Simulation summary

trigonal FrLi3S2 (P-3m1)
functional: vdW-DF2
calculated Eg: 2.38 eV

monoclinic Yb2CN2Cl2 (C2/m)
functional: DD-r2SCANH
remark: 4f levels left out
calculated Eg: 7.40 eV

tetragonal ordered Mg0.5Zn0.5O (I-42d)
functional: evGW@r2SCAN
calculated Eg: 5.10 eV
measured: Mg0.5Zn0.5O (alloy, P63mc): band gap = 4.5 eV (film)

tetragonal Mn5CuGa4 (P4/mmm)
functional: GAM
calculated Eg: 0.00 eV

triclinic C6H8N10O10 (P-1), +1% (001) biaxial strain, out-of-plane dimension fixed
functional: DD-PBE0
calculated Eg: 5.13 eV

C18H18Br2N2O2 (P-1), at 2 GPa
functional: HSE06+D3(BJ)
calculated Eg: 4.26 eV

monoclinic Ga2Hf2O7 (C2/m)
functional: GW (G₀W₀@HSE06)
calculated Eg: 4.99 eV

tetragonal ScFeBC (P4/nmm)
functional: PBEsol+DMFT
calculated Eg: 0.00 eV

monoclinic C10H10Cl4N2Pt (C2/m), pressurized to 1.5 GPa
functional: DD-r2SCANH
calculated Eg: 3.13 eV

rhombohedral Cs3RhCl6 (R-3)
functional: GGA-PBEsol
calculated Eg: 1.83 eV

monoclinic Mg2Pd5Ag3Au2 (Cm)
functional: optB88-vdW
calculated Eg: 0.00 eV

Cs2RbAsF6 (Fm-3m)
functional: HSE
calculated Eg: 5.77 eV

trigonal SrAg2SeTe (P3m1), biaxial ε∥ = -3%, (10-10) plane
functional: GGA-PBEsol
calculated Eg: 0.26 eV

orthorhombic Fe5Al3 (Cmmm), uniaxial [001] strain of -0.75%
functional: HSE
calculated Eg: 0.00 eV

hexagonal Ba3Ti2O3S4 (P63)
functional: PBEsol+DMFT
calculated Eg: 1.60 eV

CdHg2ZnTe4 (I-4)
functional: HSE
calculated Eg: 0.80 eV